Simulation summary

crystal; symmetry; case; method; remark; result; lab value
orthorhombic BaTa₂O₆; Pbam, orthorhombic; -; DFT-HSE06; -; calculated E_gap 4.47 eV; BaTa2O6 (orthorhombic): band gap 4.1 eV
cubic LaYGaAl; F-43m, cubic; -; PBEsol+SOC; -; formation enthalpy -0.48 eV/atom; -
cubic AgCo₄Sn; F-43m, cubic; -; TM; -; mean atomic volume 13.3 Å³ per atom; -
cubic MgCu₄Al; F-43m, cubic; -; PET-OMat-S (machine-learned potential); -; mean atomic volume 13.7 Å³ per atom; -
orthorhombic La₂PdIrIn₄; Amm2, orthorhombic; -; DFT-PBEsol; without LO-TO splitting; ω_max(Γ) 156 cm^-1; -
rhombohedral Mo₂O₃; R-3c, rhombohedral; +1% axial strain in the [11-20] direction; DFT-PBEsol; without LO-TO splitting; ω_max(Γ) 721 cm^-1; -
orthorhombic Ca₄PdPtAu₂P₄; Imm2, orthorhombic; -; DFT-HSE06; -; mean atomic volume 20.5 Å³ per atom; -
triclinic Hg₂PI₂; P-1, triclinic; -; HSE06+D3(BJ); -; "transverse wave speed c_T in a polycrystalline solid 1.200 km/s; Θ_D (elastic) 126.6 K"; -
Heusler FeCo₂Ge; Fm-3m, cubic; +0.8% axial strain in the [111] direction; DFT-HSE06; -; magnetic moment 1.50 μ_B/atom; unstrained FeCo2Ge (full-Heusler, Fm-3m): saturation moment per atom 1.435 μB
orthorhombic CaPd₂AsP₃; Imm2, orthorhombic; biaxial ε_∥ = +1.2%, (001) plane; PET-OMat-S (machine-learned potential); without LO-TO splitting; ω_max(Γ) 443 cm^-1; -
tetragonal ordered Sn₀.₅Ge₀.₅O₂; I-4m2, tetragonal; +2% (001) biaxial strain, out-of-plane dimension fixed; PET-OMAD-S (machine-learned potential); -; "strain-induced change in total energy 10.41 meV/atom; average in-plane stress (σ_xx + σ_yy)/2 (tensile > 0) 6.462 GPa"; -
NbGe2; Fddd; -; PET-OMAD-S (machine-learned potential); -; frequency of the lowest Γ-point optical mode (negative values denote imaginary frequencies) 111.3 cm^-1; -
palmierite-type Ba₃V₂O₈; -; biaxial ε_∥ = -0.5%, (0001) plane; DFT-r2SCAN; without LO-TO splitting; ω_max(Γ) 872 cm^-1; -
TaMo2; Cmcm; on the lattice of WMo2; MS-PBEl; -; electronic DOS in a window of about ±0.2 eV centered on the Fermi energy 0.480 states/eV per atom; -
monoclinic W₃CuAl₂; P2/m, monoclinic; -; DFT-r2SCAN; -; "electronic DOS in a window of about ±0.2 eV centered on the Fermi energy 0.471 states/eV per atom; Drude ħω_p (rms average over x, y and z) 5.585 eV; directionally averaged resistivity–mean free path product 10.36 10⁻¹⁶ Ω m²"; -
Mg3Cd3SeTe5; P3m1; -; DFT (LDA); -; mean atomic volume 31.7 Å³ per atom; -
tetragonal VRu₂Si; P4/mmm, tetragonal; -; DFT-PBEsol; -; formation enthalpy -0.54 eV/atom; -
luzonite-type In₀.₂₅Ga₀.₇₅N; -; +2% axial strain in the [110] direction; DFT (LDA); -; mean atomic volume 12.4 Å³ per atom; -
tetragonal Zr₂Mg; I4/mmm, tetragonal; -; DFT-PBEsol; without LO-TO splitting; ω_max(Γ) 216 cm^-1; -
hexagonal SrPtGa; P6₃/mmc, hexagonal; -; LDA (VWN); -; electronic DOS in a window of about ±0.2 eV centered on the Fermi energy 0.563 states/eV per atom; -
MnTe; P42/mnm; -; MS-B86bl; not the ground state; mean atomic volume 34.4 Å³ per atom; MnTe (P63/mmc): volume 25.25 Å³/atom (diffraction)
rhombohedral Al₇As₂Sb₅; R3m, rhombohedral; -2% axial strain in the [11-20] direction; DFT-HSE06; -; "calculated lowest direct bandgap 1.048 eV; strain-induced change in total energy 3.291 meV/atom; axial stress under uniaxial loading (tensile positive) -1.934 GPa"; -
scheelite CaWO₄; -; under an applied pressure of 3 GPa; DFT-HSE06; -; ΔV/V -3.496 %; -
beta-cristobalite SiO₂; I-42d, tetragonal; -; MS2; -; calculated E_gap 6.25 eV; SiO2 (amorphous, fused silica): band gap 9.0 eV (298 K)